PET-OMAD-S (machine-learned potential) run on marcasite iron(II) disulfide (remark: without LO-TO splitting) finished: highest optical phonon frequency at Γ = 459 cm^-1; vs observed: highest zone-centre phonon 455 cm⁻¹ (Raman scattering)